{"formula": "A15 V3Ir", "case": "under uniaxial strain of +3% in the [001] direction", "xc": "BEEF-vdW", "density of states within about 0.2 eV of the Fermi level [states/eV per atom]": 0.706, "energy relative to the unstrained cell [meV/atom]": 13.96, "uniaxial stress, positive in tension [GPa]": 10.81}
{"formula": "Pb6ZnTe7", "sg": "I4/mmm", "xc": "MACE-MPA-0 (machine-learned potential)", "volume [Å³ per atom]": 34}
{"formula": "Sr5MgS6", "sg": "C2/m", "case": "+2.4% uniaxial strain along [010]", "xc": "DD-r²SCANH", "calculated smallest direct gap [eV]": 4.796}
{"formula": "ScInN2", "sg": "C2/m", "case": "+1.2% uniaxial strain along [001]", "xc": "PBEsol", "energy relative to the unstrained cell [meV/atom]": 1.347, "uniaxial stress, positive in tension [GPa]": 3.198}
{"formula": "SrPt4Ag", "sg": "F-43m", "xc": "HSE06", "volume [Å³ per atom]": 18}
{"formula": "BaLaCu2Ge2", "sg": "P-3m1", "xc": "LDA", "density of states within about 0.2 eV of the Fermi level [states/eV per atom]": 0.601}
{"formula": "ordered Al2Te0.5S2.5", "sg": "P1", "xc": "PBEsol", "formation energy [eV per atom]": -0.9}
{"formula": "RbAgSiF6", "sg": "P312", "xc": "r2SCAN", "remark": "without LO-TO splitting", "highest zone-center phonon frequency [cm⁻¹]": 705}
{"formula": "white tin (tin)", "case": "+1.5% strain along [100], no Poisson relaxation", "xc": "r²SCAN+rVV10", "density of states within about 0.2 eV of the Fermi level [states/eV per atom]": 0.445, "mean Fermi velocity [10⁵ m/s]": 13.25, "energy relative to the unstrained cell [meV/atom]": 1.569, "uniaxial stress, positive in tension [GPa]": 1.245}
{"formula": "Li2BaSe2", "sg": "I4/mmm", "xc": "PBEsol+D3(BJ)", "calculated band gap [eV]": 1.4}
{"formula": "ordered SrPdSb0.5As0.5", "sg": "C2/m", "xc": "HSE06", "volume [Å³ per atom]": 26}
{"formula": "Nb2S", "sg": "P4/nmm", "xc": "PBEsol+DMFT", "calculated band gap [eV]": 0.0}
{"formula": "Ca5Mg3Si4", "sg": "P-43m", "xc": "LDA", "remark": "doubtful: it includes the strain energy of another functional's geometry", "energy of mixing from Mg2Si and Ca2Si in the Fm-3m structure [meV/atom]": -31.34}
{"formula": "Ru2IrAg", "sg": "Pmmm", "xc": "PBEsol", "volume [Å³ per atom]": 14}
{"formula": "ordered Hf0.75Zr0.25GeSb", "sg": "I4mm", "xc": "MS1", "volume [Å³ per atom]": 20}
{"formula": "BaCu2GeS3Se", "sg": "P1", "case": "+2% biaxial strain in the (100) plane", "xc": "r2SCAN", "calculated smallest direct gap [eV]": 1.152}
{"formula": "Pb2ZnSeS2", "sg": "C2/c", "xc": "AM05", "calculated band gap [eV]": 0.7}
{"formula": "ZnNbCu4", "sg": "F-43m", "case": "same cell size and shape as MgNbCu4", "xc": "HSE06", "remark": "without LO-TO splitting", "highest zone-center phonon frequency [cm⁻¹]": 323}
{"formula": "ordered Al1.5Ga0.5O3", "sg": "Pc", "case": "under uniaxial strain of +1% in the [010] direction", "experiment": "Al1.5Ga0.5O3 (alloy, R-3c): band gap 7.88 eV (film, XPS energy-loss onset)", "xc": "HSE06", "calculated band gap [eV]": 6.3}
{"formula": "CdZn3O4", "sg": "P-43m", "experiment": "CdZn3O4 (alloy, P63mc): band gap 2.46 eV (film, near-band-edge luminescence)", "xc": "PBEsol", "calculated smallest direct gap [eV]": 0.245}
{"formula": "BaCu3O4", "sg": "Cmmm", "case": "+3% biaxial strain in the (010) plane", "xc": "HSE06", "remark": "doubtful", "largest spin moment on one atom [μB]": 0.647}
{"formula": "Hf2TaN", "sg": "Cmmm", "xc": "r2SCAN", "density [g/cm³]": 14.16, "mean distance to the nearest neighbour [Å]": 2.197, "lattice constant a [Å]": 4.732, "lattice constant b [Å]": 8.904, "lattice constant c [Å]": 3.072, "mean distance from the Ta site to its 2 nearest neighbours [Å]": 2.366}
{"formula": "Mn4Pd3Fe", "sg": "P4/mmm", "xc": "r2SCAN", "net magnetic moment [μB per atom]": 2.5}
{"formula": "NaAuPbTe2", "sg": "P2/c", "xc": "PBEsol", "mean electronic relative permittivity": 11.89, "long-wavelength refractive index (mean over directions)": 3.448}